Simulation summary

[r2SCAN meta-GGA] Ba3Ge2N2 [P2_1/m]: volume = 26 Å³ per atom; vs observed: volume = 25.83 Å³/atom (diffraction)
[HSE06 hybrid DFT] Ca7NbSi2N9 [P2_1/m]: computed minimum direct energy gap = 3.16 eV